DFT results

formula  space group  case  theory  remark  result  expt.
Al5Cu4Ni  C2/m  -  SevenNet-0 (machine-learned potential)  -  average volume per atom 13.7 Å³/atom  -
SnSiS4  No. 115  point defect V_S^0 (next to 2 Sn), 24-atom cell, chemical potentials of the pure elements  LDA  -  formation energy 0.95 eV  -
SnSi6Ge7  No. 146  point defect V_Si^0 (site 1 of 2), 28-atom cell, chemical potentials of the pure elements  LDA  -  formation energy 2.76 eV  -
MoTiS4  No. 187  point defect I_S (next to 3 Mo), site fraction 1/16  PBE+D3(BJ)  doubtful  DOS within ~0.4 eV of EF 0.236 states/eV per atom  -
Ga3InSe2S2  No. 156  -  PET-OMat-S+D3(BJ) (machine-learned potential)  -  heat of formation -0.58 eV atom⁻¹  -
AgInTe2  R3m  (11-20) surface, 6.9 Å film  PBE+D3(BJ)  -  electron affinity χ 4.53 eV  -
WAs2  C2/m  -  PBEsol  -  average volume per atom 16.7 Å³/atom  -
MoW2NbSe8  No. 25  point defect S_Se (site 1 of 4), site fraction 1/16  r²SCAN+D3(BJ)  -  substitution energy E_sub -0.47 eV  -
HfZrCa2O6  No. 160  -  r²SCAN  -  CBM effective mass 0.57 m_0  -
TaTiGe2Si2  No. 5  point defect In_Si (10-fold site), dopant: In, 25%  r²SCAN  -  DOS within ~0.4 eV of EF 0.281 states/eV per atom  -
InCuNa2P2  -  (001) surface slab, approximately 7 Å thick, with Li on the outermost Na sites  r²SCAN+D3(BJ)  -  IP 3.52 eV  -
PdTe2  No. 12  -  PBE  -  DOS within ~0.4 eV of EF 0.494 states/eV per atom; Drude plasma energy ħω_p averaged over directions 5.415 eV; (ρλ)_avg over directions 13.44 10⁻¹⁶ Ω m²  PdTe2 (P-3m1): plasma energy 4.5 eV (roughly, in the basal plane, at a low temperature, from the optical conductivity's spectral weight, on a single crystal)
SnGe2Si3N8  No. 6  -  r²SCAN  -  calculated widest band gap in the vicinity of the Fermi level 3.033 eV; calculated HOMO-LUMO gap 3.033 eV  -
LiAg7  Fm-3m  -  vdW-DF-cx  -  DOS within ~0.4 eV of EF 0.289 states/eV per atom  -
Al3CuPt(11-20)  No. 156  4.2 Å thin film  PBE  -  average distance from each atom to its closest neighbor 2.522 angstrom; slab thickness d between the centres of the outermost atoms 2.224 angstrom; smallest interatomic separation 2.505 angstrom  -
Sn4KP3O12  No. 161  -  PBEsol  doubtful: the result may have an error that comes from the set-up or the analysis  CBM effective mass 4.52 m_0  -
AlNiCo2(1 0 0)  No. 139  5.3 Å thin film  PBE  -  work function Φ 4.51 eV  -
β-SiC  -  point defect V_C^0, 54 atoms per supercell  PBEsol  -  mean outward NN displacement Δr around the defect 0.023 angstrom; max. displacement of host atoms 0.023 angstrom  -
CuTa(11-20)  No. 166  5.6 Å thin film  PBE  -  DOS within ~0.2 eV of EF 0.954 states/eV per atom  -
Hf2CrCN2  I4mm  -  PBEsol  -  net magnetization 0.44 Bohr magnetons per atom  -
alpha-MoSi2  I4/mmm  (001) surface, 3.9 Å film  LDA  doubtful: it includes the strain energy of another functional's geometry  surface energy 2.58 J/m2  -
Sn2Ge6SeS7  Cm  -  rev-vdW-DF2  -  mean Se–neighbor distance (3 nearest neighbors) 2.591 angstrom; mean S–neighbor distance (3 nearest neighbors) 2.532 angstrom  -
AlTaO4  P2/c  (001) surface, 9.9 Å film  MACE-MPA-0+D3(BJ) (machine-learned potential)  -  surface energy 1.63 J/m2  -
orthorhombic ScLaO3  -  point defect V_Sc^0, 40 atoms per supercell  PBEsol  -  mean outward NN displacement Δr around the defect 0.109 angstrom; max. displacement of host atoms 0.222 angstrom  -